Computed values

Compound; Space group; Case; Theory; Remark; Result; experiment
Ge4WPbO8; P2/m; -; GGA-PBEsol; -; "density 6.053 g/cm³; ⟨dNN⟩ 1.860 angstrom; lattice constant a 7.650 angstrom; b 3.121 angstrom; cell length c 9.310 angstrom; interaxial angle β in the conventional cell 92.36 degrees"; -
Mg5ZnO6; Cmmm; ε_biax = +1% in the (001) plane, all other strains zero; GGA-PBEsol; without LO-TO splitting; highest optical phonon frequency at Γ 550 cm^-1; -
Ga2S3; Imm2; at 4 GPa; PET-OMAD-S (machine-learned potential); -; mean atomic volume 19.4 Å^3/atom; Ga2S3 (Cc) at ambient pressure: volume = 21.34 Å³/atom (294 K, diffraction)
Zn3SSe2; P3m1; -0.5% uniaxial strain along [1-100]; GGA-PBEsol; -; "minimum optical phonon frequency ω_min at the Γ point (imaginary modes negative) 47.10 cm^-1; orientationally averaged electronic relative permittivity εr,∞ 6.975; zero-frequency electronic refractive index (directional average) 2.641"; -
SrZrPd4As2; R-3m; at 2 GPa; GGA-PBEsol; -; calculated VBM–CBM gap 0.00 eV; -
Al2Pt; Fm-3m; in the unit cell of Al2Cu; PET-OMat-S (machine-learned potential); -; "longitudinal sound velocity vl (polycrystalline) 4.903 km s⁻¹; isotropic aggregate VS 1.505 km s⁻¹; Debye temperature ΘD from the average sound velocity 202.5 K"; -
ordered HgTe0.25Se0.5S0.25; P-42m; -; Stillinger-Weber (force field); -; minimum optical phonon frequency ω_min at the Γ point (imaginary modes negative) 58.56 cm^-1; -
2H-CuAlO2; P63/mmc; +1.2% biaxial strain in the (0001) plane; GGA-PBEsol; -; calculated minimum direct band gap 2.571 eV; -